Simulation summary

formula & space group & case & method & remark & result & observed \\
\hline
NiRh$_{2}$Ga$_{3}$ & P4/mmm, #123 & - & rSCAN & - & average DOS within approximately ±0.2 eV of the Fermi level 0.457 states/eV per atom & - \\
Ta$_{2}$Si & P$\bar{3}$m1, #164 & biaxial ε$_{∥}$ = -3%, (10$\bar{1}$0) plane & PBEsol & - & average DOS within approximately ±0.2 eV of the Fermi level 0.415 states/eV per atom; average Fermi velocity 5.349 10⁵ m/s; strain energy per atom 14.46 meV per atom; average in-plane stress (σ$_{xx}$ + σ$_{yy}$)/2 (tensile > 0) -5.014 GPa & - \\
YNbGa & P4/nmm, #129 & - & r²SCAN & - & average DOS within approximately ±0.2 eV of the Fermi level 0.522 states/eV per atom; directionally averaged bare plasma frequency 3.620 eV; ab-plane unscreened plasma frequency 4.305 eV; ħω_p,c 1.496 eV; ⟨ρλ⟩ (orientational average) 20.80 10⁻¹⁶ Ω m²; ab-plane ρ × λ 15.23 10⁻¹⁶ Ω m² & - \\
ZrNi$_{5}$As & P4/mmm, #123 & - & r²SCAN & - & average DOS within approximately ±0.2 eV of the Fermi level 0.467 states/eV per atom & - \\
VS$_{2}$ & R$\bar{3}$m, #166 & - & r2SCAN+D3(BJ) & - & average DOS within approximately ±0.2 eV of the Fermi level 0.326 states/eV per atom; average Fermi velocity 1.765 10⁵ m/s; electron spin polarization in an energy window around E$_{F}$ 50.86 %; maximum spin magnetic moment on a single atom 1.063 μ_B & - \\
Al$_{2}$Ir & Pmmm, #47 & - & r²SCAN & - & average DOS within approximately ±0.2 eV of the Fermi level 0.298 states/eV per atom; directionally averaged bare plasma frequency 5.160 eV & - \\
W$_{2}$MoC$_{2}$Si & Cm, #8 & - & rev-vdW-DF2 & - & average DOS within approximately ±0.2 eV of the Fermi level 0.253 states/eV per atom & - \\
Hf$_{2}$AlC & R$\bar{3}$m, #166 & - & HSE06 & - & average DOS within approximately ±0.2 eV of the Fermi level 0.227 states/eV per atom; average Fermi velocity 6.539 10⁵ m/s; VRH shear modulus G 102.4 GPa; VRH-averaged elastic modulus E 246.8 GPa; second-order elastic constant C$_{11}$ 312.7 GPa; second-order elastic constant C$_{12}$ 60.51 GPa & - \\
IrIn6 & P4/mmm & - & OFR2 & doubtful & average DOS within approximately ±0.2 eV of the Fermi level 0.492 states/eV per atom & - \\
Ba$_{3}$PtAu$_{2}$Sb$_{3}$ & R32, #155 & - & HSE03 & - & average DOS within approximately ±0.2 eV of the Fermi level 0.187 states/eV per atom & - \\
CoGe$_{2}$Al$_{6}$ & P$\bar{6}$2m, #189 & - & SCAN & - & average DOS within approximately ±0.2 eV of the Fermi level 0.226 states/eV per atom & - \\
Ti$_{3}$Cu$_{4}$ & I4/mmm, #139 & biaxial ε$_{∥}$ = +2%, (001) plane & BLYP & - & average DOS within approximately ±0.2 eV of the Fermi level 0.544 states/eV per atom; electron spin polarization in an energy window around E$_{F}$ 2.05 %; maximum spin magnetic moment on a single atom 0.309 μ_B & unstrained Ti3Cu4 (I4/mmm): ordered moment 0.17 μB (single crystal, for Ti, 5 K, single-crystal neutron diffraction) \\